Benchmark for C6H4FeN3O4S (P-1)

Volume. Calculations give 11.74 Å³/atom with r2SCAN+rVV10. Experiment gives 12.53 Å³/atom (200 K, diffraction).